## Cu5S4 (P-3m1)
r2SCAN+rVV10 results
ρ_calc: 5.09 g cm⁻³
formation energy with respect to competing phases: 52 meV atom⁻¹
atomization energy per atom: 3.89 eV atom⁻¹
DOS at the Fermi level: 0.24 per eV per atom

## Bi₇O₆F₉ (Aem2)
r2SCAN meta-GGA results
magnetic moment: 0.0 μ_B/atom

## Ba8HfTi7O24 (I4mm)
r2SCAN+U results
computed band-gap energy: 2.4 eV

## (101̄7) Hf₂Ta₂C₃ surface (R3̄m), slab: large
r2SCAN meta-GGA results
H adsorption energy (r2SCAN): -1.433 eV

## silver metaniobate (Cmcm)
r2SCAN+rVV10 results
volume per atom: 12 Å³ per atom
observed: AgNbO3 (Pbcm): volume = 12.15 Å³/atom (292 K, diffraction)

## Ag2HgSiSe4 (Pmn21)
r2SCAN+rVV10 results
volume per atom: 25 Å³ per atom

## CaW₅₃ (Pm3̄m), spin-restricted
r2SCAN meta-GGA results
formation enthalpy: 0.1 eV atom⁻¹

## chalcopyrite BeSnAs2 (I-42d)
G0W0@r2SCAN results
computed fundamental band gap from G₀W₀: 1.42 eV